- tetragonal AgHg2GaS4 (No. 121), +1% equibiaxial strain in (001): PBEsol min. optical phonon freq. at Γ (imag. as negative) 28.53 cm-1
- YGa4AlN6 (P3m1): r2SCAN unit-cell edge length a 3.250 angstrom, c-axis lattice parameter 16.04 angstrom, ρ 5.421 g cm⁻³, mean nearest-neighbour distance 1.958 angstrom
- orthorhombic MgPtH4 (No. 71): HSE06 D(E) averaged from about 0.2 eV below to about 0.2 eV above E_F 0.037 states/eV per atom
- W3MoRu2 (Cmmm), on the lattice of Nb3MoRu2: PBEsol D(E) averaged from about 0.2 eV below to about 0.2 eV above E_F 0.943 states/eV per atom, directionally averaged bare plasma frequency 4.184 eV, orientationally averaged ρλ figure of merit 10.39 10⁻¹⁶ Ω m²
- orthorhombic NbWMoC3 (No. 38): LDA (remark: doubtful: it includes the strain energy of another functional's geometry) enthalpy of formation -0.20 eV atom⁻¹
- trigonal Ta5VCN2 (No. 156): r2SCAN cell volume per atom 13.1 Å^3/atom
- cubic Ta3Ga (No. 223): rSCAN cell volume per atom 17.2 Å^3/atom
- monoclinic SiGe3N4 (No. 6): PBEsol enthalpy of formation -0.26 eV atom⁻¹
- triclinic In5GaAl2O12 (No. 1), (100)-plane biaxial strain: +3%, cell clamped out of plane: PET-OMAD-S (machine-learned potential) total energy per atom referenced to zero strain 22.02 meV per atom, mean in-plane normal stress in the tension-positive convention 9.334 GPa
- tetragonal CaSnAs2 (No. 122): HSE06 cell volume per atom 30.1 Å^3/atom
- tetragonal CoSn2 (No. 140): r²SCAN+rVV10 cell volume per atom 17.8 Å^3/atom [lab value: volume = 18.42 Å³/atom (diffraction)]
- orthorhombic InAl3N4 (No. 38), -2.4% strain along [100], no Poisson relaxation: HSE06 calculated minimum direct band gap 3.160 eV